compound  symmetry  case  functional  remark  result  measured
tetragonal UAg2O4  I4/mmm  -  DFT-PBEsol  -  effective mass of electrons 0.40 m_0  -
CsYLuF7  Amm2  -  DFT-r2SCAN  -  effective mass of electrons 0.55 m_0  -
orthorhombic CoMn  Pmma  at 2 GPa  MEAM (force field)  without LO-TO splitting  highest Γ-point phonon frequency 260 1/cm  -
monoclinic magnesium tetraphosphide  P2_1/c  -  PET-MAD-S 1.6 (machine-learned potential)  -  V/N 19.8 Å3/atom  volume 19.46 Å³/atom (diffraction)
trigonal Sn2Ni2ScLa  P-3m1  +2.25% shear strain between [11-20] and [0001]  PBEsol+DMFT  -  maximum long-time d-shell magnetic moment in the paramagnetic phase 0.058 μ_B; largest unscreened (instantaneous) d-shell local moment 0.988 μ_B; quasiparticle mass enhancement 1.185  -
tetragonal LaBa2O3F  P4/nmm  -  DFT-HSE06  -  minimum optical phonon frequency ω_min at the Γ point (imaginary modes negative) -101.8 1/cm  -
Zr2TiSSe5  Cm  at 1 GPa  DFT (LDA)  -  calculated band gap 0.00 eV  -
monoclinic GaIn3P2Sb2  Cm  at 1 GPa  SG4  -  minimum optical phonon frequency ω_min at the Γ point (imaginary modes negative) 26.23 1/cm  -
triclinic HgAg2Cl3I  P1  -  DD-r2SCANH  -  calculated direct gap E_g,dir 3.611 eV  -
monoclinic Mg2Sr3BaP4  Cm  -  DFT-r2SCAN  -  average distance from P to its 2 nearest neighbors 2.674 angstrom  -
Fr2ZnCdI6  P-3m1  on the lattice of Fr2MgZnI6  DFT-r2SCAN  without LO-TO splitting  highest Γ-point phonon frequency 146 1/cm  -
cubic Y4AsN3  Pm-3m  -  PET-OMat-S (machine-learned potential)  -  compression modulus 126 GPa  -
orthorhombic Al2AsSb  Pmn2_1  at 3 GPa  AK13  -  calculated band gap 1.76 eV  -
Sr2Al3Ge  R-3m  on the lattice of Sr2Al3Sn  DFT-r2SCAN  -  ρ(300 K) 37.4 micro-ohm cm  -
trigonal Ti2GeSSe5  P3m1  -  r2SCAN+rVV10  -  electronic DOS in a window of about ±0.2 eV centered on the Fermi energy 0.162 states/eV per atom  -
tetragonal ZnPt2Zr  P4/mmm  -  r2SCAN+SOC  -  electronic DOS in a window of about ±0.2 eV centered on the Fermi energy 0.643 states/eV per atom; average v_F 3.792 10⁵ m/s  -